{"formula": "Hf", "case": "(11-20) thin film, ~10 Å thick, outermost Hf replaced by Nb", "xc": "DFT-PBE", "workfunction [eV]": 3.9}
{"formula": "SnZnCTe", "sg": "#160", "xc": "DFT-PBEsol", "cell length a [Å]": 3.772, "cell length c [Å]": 20.85, "ρ_calc [g/cc]": 6.276, "mean nearest-neighbour (NN) spacing [Å]": 2.308, "shortest interatomic distance [Å]": 2.104}
{"formula": "wilkmanite (Ni3Se4)", "sg": "C2/m", "case": "(001) surface, 15.8 Å film", "xc": "PW91", "calculated VBM–CBM gap [eV]": 0.0, "expt.": "bulk Ni3Se4 (C2/m): band gap 0 eV (metallic, no gap)"}
{"formula": "SiO2", "sg": "P1", "case": "N substituting for O (site 6 of 8), 1 in 16", "xc": "HSE06@PBE", "calculated largest E_g near the Fermi energy [eV]": 3.323, "calculated energy of the lowest unoccupied state relative to the highest occupied state [eV]": 3.207, "total magnetization of the cell [μ_B]": 1, "highest spin magnetic moment among all atomic sites [μ_B]": 0.284, "expt.": "undoped SiO2 (phase not stated): band gap 8.8 eV (approximate value)"}